Compound & Space group & System & measured & Theory & Remark & Result \\
\hline
CsRbPdH2 & R3m & - & - & HSEsol & - & calculated Eg 2.61 eV \\
HgGaS2 & I4/mcm & - & - & mBEEF & - & average DOS within approximately ±0.2 eV of the Fermi level 0.310 states/eV per atom \\
SnCd4Se5 & I-4 & +2% biaxial strain parallel to (001) & - & PBEsol & - & softest optical mode frequency at q = 0 (negative if unstable) 36.89 cm-1; ⟨ε∞⟩ 8.353; isotropically averaged refractive index n(λ → ∞) 2.890 \\
NaAgIn2S4 & I-4 & - & - & r2SCAN+rVV10 & - & reciprocal of the direction-averaged inverse hole effective mass 0.625 m_0 \\
ZnS & P6_3mc & +2% biaxial strain parallel to (0001) & unstrained ZnS (16-layer polytype, P63mc): a = 3.82, c = 50.08 Å (diffraction); unstrained ZnS (wurtzite, P63mc): density = 4.088 g/cm³ & r²SCAN & - & lattice parameter a 3.886 angstrom; lattice parameter c 49.21 angstrom; mass per unit volume 4.022 g/cm3; nearest-neighbor distance averaged over all atoms 2.339 angstrom; shortest Zn–neighbor distance in the first coordination shell 2.339 angstrom; d_max from Zn to its first coordination shell 2.363 angstrom \\
NbBTe & R-3m & - & - & r2SCAN+D3(BJ) & - & average DOS within approximately ±0.2 eV of the Fermi level 0.176 states/eV per atom \\
NiSnGe & F-43m & - & - & HISS & doubtful & average DOS within approximately ±0.4 eV of the Fermi level 0.239 states/eV per atom \\
delafossite AgInO2 & R-3m & +1.2% uniaxial strain along [1-100] & - & LDA & - & softest optical mode frequency at q = 0 (negative if unstable) 78.27 cm-1 \\
Ga3AlP2As2 & Pmm2 & at 1.5 GPa & - & r2SCAN+D3(BJ) & without LO-TO splitting & ω_max(Γ) 442 cm-1 \\
MgCd2Sn & P4/mmm & on the lattice of MgAg2Sn & - & BEEF-vdW & - & average DOS within approximately ±0.2 eV of the Fermi level 0.371 states/eV per atom; mean Fermi speed 11.97 10⁵ m/s \\
spinel MgV2O4 & Fd-3m & - & - & rev-vdW-DF2+U & not the ground state & net magnetic moment μ 0.57 μB per atom \\
GaAl2BN4 & I-4 & -1% biaxial strain parallel to (001) & - & PBEsol & - & V/N 9.3 Å3/atom \\
PbSiTeO6 & P312 & - & - & r²SCAN & - & reciprocal of the direction-averaged inverse hole effective mass 0.651 m_0 \\
Li2WOF5 & Cm & - & - & PBEsol & - & average DOS within approximately ±0.2 eV of the Fermi level 0.584 states/eV per atom; Hill-averaged shear modulus GH 35.62 GPa; modulus of elasticity (Hill average) 89.27 GPa; isotropic Poisson ratio (VRH) 0.253; longitudinal sound speed in the polycrystalline material 4.491 km s⁻¹; aggregate shear-wave velocity VS 2.582 km s⁻¹ \\
LaPt5 & Cmmm & - & - & PBEsol & - & average DOS within approximately ±0.4 eV of the Fermi level 0.668 states/eV per atom \\
BeZnSeTe & R3m & - & - & PBEsol & without LO-TO splitting & ω_max(Γ) 515 cm-1 \\
InGa2AlAs4 & P3m1 & - & - & PET-MAD-S 1.6 (machine-learned potential) & - & V/N 24.2 Å3/atom \\
TiSiC2 & P-4m2 & - & - & r²SCAN & without LO-TO splitting & ω_max(Γ) 774 cm-1 \\
MgCd4Se5 & I-4m2 & - & - & BEEF-vdW & - & V/N 29.8 Å3/atom \\
Ga2AlP2As & Cm & - & - & r²SCAN & - & ΔEf -0.56 eV/atom \\
MnAu4 & I4/m & - & - & PBEsol+DMFT & - & highest long-lived on-site d-electron moment in the paramagnetic (PM) phase 3.942 μ_B; maximum instantaneous local moment of a d shell 4.023 μ_B \\
BaSr3O4 & Pm-3m & -2% biaxial strain in the (001) plane & - & optB88-vdW & - & calculated Eg 2.32 eV \\
Ba2CuO3 & Immm & -0.5% uniaxial strain along [001] & - & HSE06 & - & average DOS within approximately ±0.2 eV of the Fermi level 0.088 states/eV per atom; strain energy 0.141 meV atom⁻¹; uniaxial stress σ (positive in tension) -0.593 GPa \\
PtS2Cl2 & C2/m & - & - & r2SCAN+D3(BJ) & - & softest optical mode frequency at q = 0 (negative if unstable) 102.0 cm-1 \\